Calculated properties

Crystal  Symmetry  Case  Theory  Remark  Result  measured
BaFe2Se3  No. 62  -  r²SCAN+D4  -  longitudinal sound speed c_l 3.43 km s⁻¹; transverse elastic wave velocity 1.88 km s⁻¹; θ_Debye 212 K  Debye temperature 205 K (orthorhombic, double chains of edge-sharing FeSe4 tetrahedra, single crystal, calorimetric, heat capacity)
OsAl2  No. 139  -  B3LYP  -  a 3.188 Å; length of lattice vector c 8.312 Å  a = 3.162, c = 8.302 Å (MoSi2 type)
Eu3In2P4  Pnnm  -  PBE+D3  -  spin moment of europium 6.72 Bohr magnetons  -
L21 Co2TiSi  -  -  PBE+D3  -  atomic volume 11.5 Å³ per atom  -
CsCuS6  No. 2  -  BLYP  it relaxed far from the starting structure  formation energy per atom -0.34 eV/atom  -
zircon-type YbVO4  -  -  BEEF-vdW  -  atomic volume 13.7 Å³ per atom  volume 12.87 Å³/atom (diffraction)
CrB-type ZrNi  -  -  r²SCAN-L  -  a 3.297 Å; lattice constant b 10.007 Å; length of lattice vector c 4.058 Å  a = 3.268, c = 4.101 Å (on the paper's own axes)
tetragonal CsAuI3 perovskite  No. 139  -  HSE06+D3  -  computed E_g^dir 0.85 eV  optical gap 1.31 eV (distorted perovskite, optical reflectivity)
C15 LuRh2  No. 227  -  LAK  -  a 7.530 Å  a = 7.412 Å (C15 Cu2Mg type)
elpasolite Cs2AgSbCl6  -  lattice parameters and atomic positions from r2SCAN+rVV10  G0W0@r²SCAN  -  computed energy band gap 2.72 eV  -
CeWO4Cl  No. 7  geometry: r2SCAN+U  PBE0  -  computed energy band gap 3.68 eV  -
La3Se4  No. 220  -  BEEF-vdW  -  longitudinal sound speed c_l 3.82 km s⁻¹; transverse elastic wave velocity 1.99 km s⁻¹; θ_Debye 219 K  Debye temperature 201 K (calorimetric, low-temperature heat capacity)